DFT (r2SCAN) run on Li3La5Ti6Nb2O26 (space group P2), (001) surface finished: ionisation energy = 5.34 eV
DFT (r2SCAN) run on CsBaYWO6 (100) (space group F-43m, cubic) finished: ionisation energy = 4.18 eV
DFT (r2SCAN) run on CaGeN2 (110) (space group I-42d, tetragonal) finished: ionisation energy = 4.59 eV
DFT (r2SCAN) run on Ba4MgGe2N6 (011) (space group Fddd, orthorhombic) finished: ionisation energy = 2.29 eV
r²SCAN+rVV10 run on KAl2GeAs (space group P2/m), (11-1) surface finished: ionisation energy = 3.68 eV
DFT (r2SCAN) run on Ca2OBr2 (space group Ibam), (010) surface finished: ionisation energy = 6.05 eV
DFT (r2SCAN) run on Ba3(AsO4)2 (space group R-3m), (0001) surface finished: ionisation energy = 4.88 eV
DFT (r2SCAN) run on RbCuHfS3 (010) (space group Cmcm, orthorhombic) finished: ionisation energy = 1.66 eV
r²SCAN+U run on CrVO4-type iron orthovanadate (011) finished: ionisation energy = 7.90 eV
DFT (r2SCAN) run on Al2CS (space group P-3m1), (0001) surface finished: ionisation energy = 5.84 eV
DFT (r2SCAN) run on ZnCoRhO4 (110) (space group Imma, orthorhombic), without spin polarization finished: ionisation energy = 5.03 eV
DFT (r2SCAN) run on Na3BSe3 (11-1) (space group C2/c, monoclinic) finished: ionisation energy = 4.73 eV
DFT (r2SCAN) run on stannous selenide (010) (space group Ama2, orthorhombic) finished: ionisation energy = 4.59 eV [experiment: SnSe (orthorhombic (GeS-type, Pnma)): ionisation energy 4.92 eV ((100) face, XPS secondary cut-off)]
r²SCAN+rVV10 run on InSe2 (001) (space group C2/m, monoclinic) finished: ionisation energy = 5.90 eV
r²SCAN+rVV10 run on InAsSe (001) (space group Pnma, orthorhombic) finished: ionisation energy = 5.43 eV
DFT (r2SCAN) run on YPaO4 (space group I41/amd), (112) surface finished: ionisation energy = 6.60 eV